Simulation summary

- Sc4Bi3Te (Cmmm, No. 65): HSE average volume per atom 26.4 Å³/atom
- ZrTaGa (Imma, No. 74): r²SCAN+SOC formation energy -0.36 eV per atom
- VBrCl (P3m1): r²SCAN+rVV10 (remark: not the ground state) largest local magnetic moment (spin contribution) 2.667 Bohr magnetons
- Na3AgCl3Br (Pm-3m, No. 221): r²SCAN orientationally averaged electronic relative permittivity εr,∞ 2.992, isotropically averaged refractive index n(λ → ∞) 1.730, birefringence Δn (ne − no) 0.000
- Cd4Zn4S5Se3 (R3m, No. 160): r²SCAN hole eff. mass (directional harmonic avg.) 0.479 mₑ
- TiRh2Al (P4/mmm): r²SCAN+rVV10 average volume per atom 14.1 Å³/atom
- ordered Al0.5Sc0.5N (P-4m2, No. 115): PET-OMat-S (machine-learned potential) average volume per atom 12.6 Å³/atom
- Zr2SiN (R-3m, No. 166): GGA-PBEsol DOS near EF (about ±0.2 eV) 0.478 states/eV per atom, mean carrier speed at the Fermi energy 5.473 10⁵ m/s, G_VRH 51.17 GPa, VRH Young's modulus 139.3 GPa, c11 231.8 GPa, c12 114.3 GPa
- wurtsalt ZnZrN2: r²SCAN calculated E_gap 2.48 eV
- HfTiS2Se2 (P1, No. 1): DFT-LDA average volume per atom 20.5 Å³/atom
- BaNiZnBr6 (P312, No. 149): PBEsol+SOC net spin moment 0.22 μ_B/atom
- Sc2ZnAl3 (P63/mmc): vdW-DF3-opt2 average volume per atom 17.4 Å³/atom
- PtPdZn (I4mm): r²SCAN electron-phonon resistivity at 300 K 3.8 μΩ cm
- HfNiCuIn (F-43m, No. 216), -1% biaxial strain in the (001) plane: HSE lowest Γ-point phonon frequency excluding acoustic modes (imaginary reported as negative) 132.2 1/cm
- Ba2LaSbO6 (Fm-3m): MACE-MPA-0 (machine-learned potential) (remark: without LO-TO splitting) ω_max(Γ) 710 1/cm
- TiTaRe2Mo4 (R-3m, No. 166): MS-PBEl (remark: doubtful: it includes the strain energy of another functional's geometry) formation energy -0.17 eV per atom
- LiAcPb2Se4 (I4/mmm): GGA-PBEsol lowest Γ-point phonon frequency excluding acoustic modes (imaginary reported as negative) -50.94 1/cm
- SnGeSi6 (Pmm2): GGA-PBEsol (remark: without LO-TO splitting) ω_max(Γ) 476 1/cm
- Nb4CuIn (I422, No. 97): SevenNet-0 (machine-learned potential) lowest Γ-point phonon frequency excluding acoustic modes (imaginary reported as negative) 63.25 1/cm
- InGaSeTe (P3m1, No. 156): DD-r²SCANH+SOC calculated E_gap 1.00 eV
- Mo4SnPb3O16 (R3): HSE formation energy -1.76 eV per atom
- ZnO, +3% shear strain between [1-100] and [11-20]: GGA-PBEsol (remark: without LO-TO splitting) ω_max(Γ) 530 1/cm; vs measured: ZnO (P63mc): highest zone-centre phonon = 552 cm⁻¹ (the silent B1 mode, at 10 K, by inelastic neutron scattering, on a single crystal)
- NiSbTe (Pmn2_1, No. 31): PET-OMat-S (machine-learned potential) (remark: without LO-TO splitting) ω_max(Γ) 206 1/cm
- PbFe2I6 (C2/m, No. 12): BEEF-vdW largest local magnetic moment (spin contribution) 3.401 Bohr magnetons